formula; symmetry; case; experiment; theory; remark; result
scandia (Sc2O3); R3m, no. 160; +2.4% uniaxial strain along [11-20]; -; PBEsol; -; "orientationally averaged effective hole mass (harmonic average) 0.977 m₀; ΔE vs. the undeformed cell 2.729 meV per atom; uniaxial tensile stress (negative in compression) 3.025 GPa"
magnesium cadmium hafnium oxide (MgCdHf2O6); R3, no. 146; +2.25% shear strain between [0001] and [11-20]; -; PBEsol; -; calculated electronic band gap 3.57 eV
In2PAs; P-4m2, no. 115; -; -; PBE; -; volume per atom 28.3 Å³/atom
alpha-lithium aluminum oxide; R-3m, no. 166; -0.75% biaxial strain in the (0001) plane; unstrained LiAlO2 (P41212): volume 10.52 Å³/atom (diffraction); PBE+D4; -; volume per atom 7.9 Å³/atom
marcasite-type ruthenium diarsenide; -; -; volume 16.61 Å³/atom (diffraction); PBE; -; volume per atom 17.2 Å³/atom
MnCd3As2I2; P3m1, no. 156; +1% uniaxial strain along [1-100]; -; PBEsol; -; ⟨ε_⊥⟩ -0.364 %
Cr-Fe-Co-Cu compound CrFeCoCu; F-43m, no. 216; -; -; PBEsol; -; maximum site-projected spin moment 2.498 Bohr magnetons
Cr3Si-type PtNb3; -; +1.5% biaxial strain in the (111) plane; unstrained PtNb3 (A15, Pm-3n): band gap 0 eV (a metal, no gap); PBEsol; -; calculated electronic band gap 0.00 eV
Sc2InGaN4; Pmmm; -; -; r2SCAN; -; volume per atom 11.3 Å³/atom
magnesium zinc oxide (MgZn6O7); C2/m, no. 12; +1.2% uniaxial strain along [010]; -; PBEsol; -; electron effective mass m* 0.20 m₀
rock-salt thallium(I) bromide; -; -; TlBr (Pm-3m): volume 31.52 Å³/atom (diffraction); r2SCAN; -; volume per atom 37.3 Å³/atom
Co-Ni-Cu compound CoNi2Cu2; R3m, no. 160; -; -; PET-OMat-S (machine-learned potential); -; ΔE_f 0.03 eV per atom
thallium lithium scandium fluoride (Tl2LiScF6); Fm-3m, no. 225; at 6 GPa; -; MACE-MPA-0 (machine-learned potential); -; "G_VRH 25.33 GPa; Young's modulus E in the Hill approximation 67.36 GPa; elastic modulus C11 89.11 GPa; elastic modulus C12 54.49 GPa; elastic modulus C44 32.69 GPa; VRH Poisson's ratio 0.330"
Ta-Mo-Cd compound Ta2MoCd; Fm-3m, no. 225; -; -; r2SCAN; -; lowest q = 0 optical phonon frequency ν_opt (minus sign if imaginary) 116.7 cm⁻¹
GaIn2SbAs2; I-4m2; -; -; PBE; doubtful; "elastic modulus C44 31.08 GPa; VRH Poisson's ratio 0.281; Vickers hardness (empirical model) 3.595 GPa; polycrystalline longitudinal sound velocity 3.834 km/s; transverse wave speed c_T in a polycrystalline solid 2.117 km/s; Debye temperature from elastic constants 226.7 K"
SbAlPAs; P3m1, no. 156; -; -; PBEsol; -; volume per atom 26.7 Å³/atom
indium aluminum phosphide (In2Al3P5); Imm2, no. 44; +2% biaxial strain in the (100) plane; -; PBEsol; doubtful; mean electronic dielectric constant ε_∞ 9.439
cubic perovskite lead metastannate; -; at 2 GPa; PbSnO3 (Fd-3m) at ambient pressure: volume 15.39 Å³/atom (diffraction); PBEsol; -; volume per atom 13.3 Å³/atom
Hg4SSeTe2; Pm; on the lattice of Cd4SSeTe2; -; PBE; -; "average nearest-neighbor distance ⟨d_NN⟩ 2.674 Å; avg. NN distance at the Hg site (4 neighbors) 2.751 Å"
indium chromium oxide (InCrO3); Pna2_1, no. 33; +0.8% biaxial strain in the (100) plane; -; PW91; -; electron effective mass m* 0.35 m₀
SnPtS4; C2/m; +3% uniaxial strain along [001], other dimensions held; -; PBE+D3(BJ); -; "orientationally averaged effective hole mass (harmonic average) 0.860 m₀; ΔE vs. the undeformed cell 8.440 meV per atom; uniaxial tensile stress (negative in compression) 4.334 GPa"
BiNbTe4; P21/m; -; -; vdW-DF-C09; -; near-Fermi-level density of states (DOS, window half-width ≈ 0.4 eV) 0.667 states/eV per atom
Pt-Ag-Cu-Al compound PtAgCuAl; Pmmm, no. 47; -; -; optB88-vdW; -; volume per atom 15.0 Å³/atom
Mg2PI; R3m; -; -; SevenNet-l3i5+D3(BJ) (machine-learned potential); -; lowest q = 0 optical phonon frequency ν_opt (minus sign if imaginary) 24.22 cm⁻¹
GeSiO4; C2; +1.5% biaxial strain in the (001) plane; -; PBE; -; electron effective mass m* 0.59 m₀
cuprite (copper(I) oxide); -; -; -; PBE; -; lowest q = 0 optical phonon frequency ν_opt (minus sign if imaginary) 66.98 cm⁻¹
vesignieite (BaH2Cu3V2O10); C2/m, no. 12; +1% biaxial strain in the (010) plane; -; PBEsol; -; "near-Fermi-level density of states (DOS, window half-width ≈ 0.4 eV) 0.400 states/eV per atom; ΔE vs. the undeformed cell 1.028 meV per atom; direction-averaged in-plane stress σ_ip (positive for tension) 1.507 GPa"
scandium yttrium nitride (Sc7YN8); Cmmm, no. 65; -; -; PET-OMAD-S (machine-learned potential); -; bulk elastic modulus 196 GPa
cesium potassium manganese oxide (Cs2KMn2O4); Cmcm, no. 63; -; -; PBE+U; -; ΔE_f -1.72 eV per atom
hexagonal lanthanum oxysulfide; P-3m1, no. 164; -; -; PBEsol; -; static ε_r 16.3
SiO2; Fd-3m; -; volume 15.04 Å³/atom (diffraction); WC; -; volume per atom 17.0 Å³/atom
zinc-blende SiGe; -; +0.8% biaxial strain in the (001) plane; -; HSE06@PBE; -; calculated minimum direct band gap 2.310 eV